First-principles data

trigonal intermetallic CoPdNi4 (space group P3m1, #156)
functional: PBEsol+SOC
net magnetic moment: 0.75 μB/atom

L12 CrPt3, +1.5% biaxial (001) strain at constant perpendicular cell length
functional: HSE06
net magnetic moment: 0.67 μB/atom
observed: CrPt3 (Pm-3m): net moment 0.63 μB/atom (from the magnetisation, on an annealed alloy)

tetragonal intermetallic CaTi2Cu3 (space group P4/mmm, #123), at the lattice parameters of CaTi2Ir3
functional: r²SCAN
net magnetic moment: 0.29 μB/atom

cubic manganese ruthenium rhodium germanide MnRuRhGe (space group F-43m, #216)
functional: PBEsol
net magnetic moment: 1.00 μB/atom

tetragonal intermetallic LuScTi4Co6 (space group I4/mmm, #139), P = 7.5 GPa
functional: vdW-DF
net magnetic moment: 0.19 μB/atom

CaInVF6 (space group P312), -2.25% uniaxial strain along [0001]
functional: r²SCAN
net magnetic moment: 0.22 μB/atom

cubic intermetallic TiHf2V (space group F-43m, #216)
functional: PBEsol+SOC
net magnetic moment: 0.27 μB/atom

orthorhombic intermetallic MnAu2 (space group Immm, #71), at the lattice parameters of MnPt2
functional: OFR2
net magnetic moment: 1.31 μB/atom
observed: unstrained MnAu2 (tetragonal, I4/mmm): saturation moment per atom 1.16 μB (in a saturating field, field-induced ferromagnetic state, extrapolated to infinite field and 0 K, magnetization)

monoclinic CoLiNaO4Sn (space group P2/m, #10)
functional: optB86b-vdW
net magnetic moment: 0.38 μB/atom

monoclinic indium nickel oxide InNiO2 (space group C2/m, #12)
functional: r²SCAN+rVV10
net magnetic moment: 0.26 μB/atom

cubic intermetallic TaIrCo4 (space group F-43m, #216)
functional: LDA
net magnetic moment: 0.81 μB/atom

tetragonal potassium cobalt oxide KCoO2 (space group P4/nmm, #129), +2% biaxial (001) strain at constant perpendicular cell length
functional: r²SCAN+rVV10
remark: not the ground state
net magnetic moment: 1.00 μB/atom

YTi5Al4 (space group P4/mmm), on the lattice of YSc5Al4
functional: r²SCAN
net magnetic moment: 0.57 μB/atom

EuNiZnAl2 (space group I4mm)
functional: PBEsol+SOC
net magnetic moment: 1.35 μB/atom

rhombohedral potassium rhodium fluoride KRhF6 (space group R-3, #148), P = 20 GPa
functional: HSE06
net magnetic moment: 0.25 μB/atom

orthorhombic intermetallic LaPdCo4 (space group Cmmm, #65)
functional: r²SCAN
net magnetic moment: 1.06 μB/atom

tetragonal intermetallic VNiPt2 (space group P4/mmm, #123)
functional: MS0
net magnetic moment: 0.47 μB/atom

tetragonal intermetallic TiAgAu (space group I4mm, #107), at the lattice parameters of TiPtAu
functional: PBEsol
net magnetic moment: 0.12 μB/atom

CoIn (space group Pm-3m), on the lattice of RhIn
functional: r²SCAN+rVV10
net magnetic moment: 0.52 μB/atom

Sr2CrNbO6 (space group C2/m), +1% uniaxial strain along [010]
functional: BEEF-vdW
remark: not the ground state
net magnetic moment: 0.30 μB/atom

orthorhombic intermetallic V2AlZn5 (space group C222, #21)
functional: AM05
net magnetic moment: 0.53 μB/atom

cubic francium molybdenum silver chloride Fr2MoAgCl6 (space group Fm-3m, #225)
functional: PBEsol
net magnetic moment: 0.30 μB/atom

rhombohedral CrGeSTe (space group R-3m, #166)
functional: HSE06
remark: doubtful: it relaxed to a cell whose proportions differ from the given one's by over 8%
net magnetic moment: 1.00 μB/atom

Heusler GaHfNi2, at the lattice parameters of TiNi2Ga
functional: HSEsol
remark: doubtful: the cells may be in different spin or electronic states, so their differences needn't come from the stated change
net magnetic moment: 0.11 μB/atom